With EAM (force field), we obtain for D023 zirconium trialuminide in I4/mmm a cell volume per atom of 18.5 Å³/atom. Experimentally, it has a volume of 17.34 Å³/atom (diffraction).

Calculations on La(Ta) in M-type gadolinium tantalate (site fraction 1/4) with DFT-PBEsol yield a net spin magnetisation per cell of 26 μ_B and a maximum atom-resolved spin moment of 6.851 μ_B.

With TASK, we obtain for a (100) slab of BaAuBiSe3 in P21/m (8.4 Å slab) a vacuum work function of 4.14 eV.

With DFT-HSE06, we obtain for Nb(Al)⁰ (site 2 of 2) in Nb12Al3Sn in Pmmm (32 atoms per supercell) a density of states within about 0.4 eV of the Fermi energy of 0.816 states/eV per atom.

Calculations on Ba3LaRu2O9 in P63/mmc with HSE03 (remark: doubtful: the run may have ended in a false, metastable or unconverged electronic or spin state) yield a calculated largest E_g near the Fermi energy of 1.280 eV and a calculated ε(lowest unoccupied) − ε(highest occupied) of 0.000 eV.

Calculations on YGeBi in Cmcm with DFT-PBEsol (remark: without LO-TO splitting) yield a highest Γ-point phonon frequency of 180 1/cm.

With OFR2, we obtain for Sn(Mo) (site 2 of 3) in ordered W1.5Mo1.5CrN4 in P3m1 (16.7% Sn substitution) a density of states within about 0.4 eV of the Fermi energy of 0.465 states/eV per atom.

With PET-MAD-S 1.6 (machine-learned potential), we obtain for Y(Sc)⁰ in YScCu in P4/nmm (24-atom cell, chemical potentials of the pure elements) an E_form of 0.37 eV.

With rVV10, we obtain for V(S)⁰ (site 2 of 3) in NbWS3Te in Pm (36 atoms per supercell) a density of states within about 0.4 eV of the Fermi energy of 0.464 states/eV per atom.

Calculations on a (100) film of WMo (about 8 Å thick, with Nb for the outermost Mo) with DFT-PBEsol yield a mean nearest-neighbour distance of 2.655 angstrom, a thickness t measured between outermost atomic centres of 6.334 angstrom and a separation between a replacement atom and the closest atom in the rest of the thin film of 2.670 angstrom.

Calculations on V(Mo)⁰ (site 4 of 5) in WMo8Pt3 in P2/m (24-atom cell, chemical potentials of the pure elements) with DFT-PBEsol yield an E_form of 2.71 eV.

With PET-OMat-S (machine-learned potential), we obtain for CoPd2Ge5Sb3 in P1 a ΔE_f of -0.07 eV per atom.